Computed values

We ran LDA on Au2 Cd1 Co4 Li1 [No. 47] and found that its calculated E$_g$ is 0.0 eV.

We ran GGA-PBE on O4 Ti1 W1 [No. 119] (applied [100]–[001] shear of +2.4%) and found that its calculated E$_g$ is 0.0 eV.

Measurements on MgZn2O3 (alloy, P63mc) find a band gap of 3.99 eV (film, optical transmission). When MgZn2O3 [P3m1] (P3m1 order with 17% unlike pairs) is calculated with HSE06@PBE, the calculated E$_g$ is 3.0 eV.

When C2 Sn1 Ti1 [No. 166] is calculated with r²SCAN, the calculated E$_g$ is 0.0 eV.

We ran GGA-PBE on Si7 Sn1 [No. 25] and found that its calculated E$_g$ is 0.3 eV.

When MnCu7As4 [Amm2] is calculated with GGA-PBEsol, the calculated E$_g$ is 0.0 eV.

When Li1 Na1 S2 [No. 156] (-0.75% isotropic strain within the (0001) plane) is calculated with HSE06@PBE, the calculated E$_g$ is 2.2 eV.

When unstrained ThSn3 (L1_2, Pm-3m) is measured, the band gap is 0 eV (a metal, no gap). We ran GGA-PBEsol on AuCu3-type ThSn$_3$ [No. 221] (-2% isotropic strain within the (001) plane) and found that its calculated E$_g$ is 0.0 eV.